## ScHfMo4 (F-43m)
r²SCAN+SOC results
mean atomic volume: 18 Å³ per atom

## MoN (P63/mmc)
SevenNet-0 (machine-learned potential) results
mean atomic volume: 10 Å³ per atom
measured: MoN (P63mc): volume = 10.01 Å³/atom (diffraction)

## Ta2NbSnS8 (Pmm2)
r²SCAN+rVV10 results
mean atomic volume: 21 Å³ per atom

## NaTiFeBiO6 (R3)
SevenNet-0 (machine-learned potential) results
mean atomic volume: 12 Å³ per atom

## CsNaLiTaS4 (I-4), pressure: 1 GPa
vdW-DF3-opt2 results
mean atomic volume: 26 Å³ per atom

## In4GaP4Bi (Imm2)
DFT (PBEsol) results
mean atomic volume: 26 Å³ per atom

## Sr2Zn2In2GaSn3 (C2)
DFT (PBEsol) results
mean atomic volume: 25 Å³ per atom

## Mg2TaPt3 (P4/mmm)
DFT (PBEsol) results
mean atomic volume: 16 Å³ per atom